Experiment gives Co (P63/mmc) a product of resistivity and mean free path of 12.2 10⁻¹⁶ Ω m² (film, by Fuchs' model, Fuchs-Sondheimer fit of resistivity against thickness). Experiment gives Co (P63/mmc) at ambient pressure a plasma energy of 3.97 eV (Drude fit by eye to infrared optical constants). Experiment gives Co (cubic close-packed (fcc), nanocrystalline, Fm-3m) an ordered moment of 1.8 μB (film, 21.6 nm, for Co, 300 K, SQUID magnetometry). PBEsol gives beta-Co (pressure: 5 GPa) a DOS near E$_F$ (about ±0.2 eV) of 1.120 states/eV per atom, a ⟨v$_F$⟩ of 3.800 10⁵ m/s, a spin polarization around the Fermi energy of -72.55 %, a largest local magnetic moment (spin contribution) of 1.660 μB, a Drude ħω_p (rms average over x, y and z) of 7.560 eV and an orientationally averaged ρλ figure of merit of 4.427 10⁻¹⁶ Ω m².
PBEsol gives W$_5$Co (Cmmm, #65) (pressure: 5 GPa) a DOS near E$_F$ (about ±0.2 eV) of 0.908 states/eV per atom, a spin polarization around the Fermi energy of -18.70 % and a largest local magnetic moment (spin contribution) of 1.184 μB.
PBEsol predicts that AuAg$_3$In (R3m, #160) ((0001) biaxial strain, ε = -0.75%) (remark: doubtful) has a DOS near E$_F$ (about ±0.2 eV) of 0.324 states/eV per atom and a strain-induced change in total energy of 0.905 meV atom⁻¹.
r2SCAN gives RuNiAl$_4$ (R-3m, #166) (at the lattice parameters of RuNiSi$_4$) a DOS near E$_F$ (about ±0.2 eV) of 0.476 states/eV per atom.
r2SCAN predicts that Ge$_3$S$_4$Se$_2$ (P-3m1, #164) has a DOS near E$_F$ (about ±0.2 eV) of 0.108 states/eV per atom.
PBEsol predicts that HfTa2MoC4 (R3m) has a DOS near E$_F$ (about ±0.2 eV) of 0.317 states/eV per atom.
LDA gives RuNi (P3m1, #156) a DOS near E$_F$ (about ±0.2 eV) of 1.465 states/eV per atom and a largest local magnetic moment (spin contribution) of 0.002 μB.
LDA gives Mn$_2$PbP$_2$ (P6$_3$/mmc, #194) a DOS near E$_F$ (about ±0.2 eV) of 0.591 states/eV per atom, a spin polarization around the Fermi energy of -35.91 % and a largest local magnetic moment (spin contribution) of 2.688 μB.
Measurements on unstrained NiFe (alloy, Fm-3m) find an ordered moment of 2.6 μB (for Fe, neutron diffuse scattering). LDA predicts that NiFe (P-6m2, #187) (under uniaxial strain of -0.8% in the [1-100] direction) has a DOS near E$_F$ (about ±0.2 eV) of 1.038 states/eV per atom, a ⟨v$_F$⟩ of 3.031 10⁵ m/s, a spin polarization around the Fermi energy of -31.66 % and a largest local magnetic moment (spin contribution) of 2.245 μB.
rSCAN gives TaCu (R-3m, #166) a DOS near E$_F$ (about ±0.2 eV) of 0.719 states/eV per atom and a ⟨v$_F$⟩ of 5.574 10⁵ m/s.
optB88-vdW predicts that Cu2NBr (P-4m2) (on the lattice of Cu2NCl) has a DOS near E$_F$ (about ±0.2 eV) of 0.474 states/eV per atom and a ⟨v$_F$⟩ of 4.242 10⁵ m/s.
RPBE gives WMoBi2Cl2 (P-6m2) a DOS near E$_F$ (about ±0.2 eV) of 0.960 states/eV per atom, a spin polarization around the Fermi energy of 24.91 % and a largest local magnetic moment (spin contribution) of 1.014 μB.
LAK predicts that Ag$_2$PdPbO$_4$ (I-4m2, #119) has a DOS near E$_F$ (about ±0.2 eV) of 0.369 states/eV per atom.
TPSS predicts that B2 MgAg has a DOS near E$_F$ (about ±0.2 eV) of 0.291 states/eV per atom and a ⟨v$_F$⟩ of 12.81 10⁵ m/s.
PBEsol predicts that GaCoO$_3$ (Pm-3m, #221) (at the lattice parameters of InCoO$_3$) has a DOS near E$_F$ (about ±0.2 eV) of 0.713 states/eV per atom, a spin polarization around the Fermi energy of -64.46 % and a largest local magnetic moment (spin contribution) of 1.433 μB.
r2SCAN predicts that Heusler LiAg$_2$Sn (Fm-3m, #225) has a DOS near E$_F$ (about ±0.2 eV) of 0.227 states/eV per atom and a ⟨v$_F$⟩ of 12.31 10⁵ m/s.
AM05 gives Hf$_2$Rh (I4/mcm, #140) ((100) biaxial strain, ε = +2%) a DOS near E$_F$ (about ±0.2 eV) of 1.052 states/eV per atom.
PBEsol predicts that LiMg (P-6m2, #187) ((10-10) biaxial strain, ε = -0.75%) has a DOS near E$_F$ (about ±0.2 eV) of 0.480 states/eV per atom, a ⟨v$_F$⟩ of 8.165 10⁵ m/s, a strain-induced change in total energy of 0.396 meV atom⁻¹ and an average in-plane stress (tensile positive) of -0.349 GPa.
PBE gives WMoN2 (P-3m1) (+5.4% shear strain between [0001] and [11-20]) a DOS near E$_F$ (about ±0.2 eV) of 0.443 states/eV per atom and a ⟨v$_F$⟩ of 7.184 10⁵ m/s.
r2SCAN gives ZrAg$_5$Sn$_2$ (Pmm2, #25) ((100) biaxial strain, ε = +1%) a DOS near E$_F$ (about ±0.2 eV) of 0.416 states/eV per atom, a strain-induced change in total energy of 1.497 meV atom⁻¹ and an average in-plane stress (tensile positive) of 1.273 GPa.
PBEsol predicts that TiCoIrAl (Pmmm, #47) has a DOS near E$_F$ (about ±0.2 eV) of 0.542 states/eV per atom and a ⟨v$_F$⟩ of 3.682 10⁵ m/s.
PBEsol predicts that InGa$_2$P$_2$Sb (P3m1, #156) has a DOS near E$_F$ (about ±0.2 eV) of 0.157 states/eV per atom.
PBEsol gives Ti$_4$Si$_3$Ge (Fmmm, #69) a DOS near E$_F$ (about ±0.2 eV) of 0.583 states/eV per atom.
PBE gives MoW (Cmm2) (on the lattice of TaW) a DOS near E$_F$ (about ±0.2 eV) of 0.567 states/eV per atom.